[PBEsol] CrIr3Si4 (R3): calculated E_gap = 0.0 eV
[HSE06@PBE] wurtzite MgTe(10-10) surface (P63mc), film thickness 16.0 Å: calculated E_gap = 3.2 eV [measured: bulk MgTe (β, wurtzite, P63mc): band gap 3.49 eV (direct)]
[PBEsol] W3SeS5, isolated sheet: calculated E_gap = 1.9 eV
[PBE] In2Ga (I4/mmm), (001) surface, 12.6 Å film: calculated E_gap = 0.0 eV
[HSE06@PBE] W3S5Te (Cm), isolated sheet, 1-layer: calculated E_gap = 2.1 eV
[HSE06@PBE] AlGaInP3(0 1 0) surface (Imm2), film thickness 5.9 Å: calculated E_gap = 1.0 eV
[RPBE] ordered Al0.5Ga1.5O3 (R3): calculated E_gap = 3.4 eV [measured: Al0.5Ga1.5O3 (alloy, monoclinic beta, C2/m): band gap 5.15 eV (film, XPS energy loss onset)]
[LDA] 3C-SiC (F-43m): calculated E_gap = 1.3 eV [measured: band gap 2.3 eV (3C, indirect)]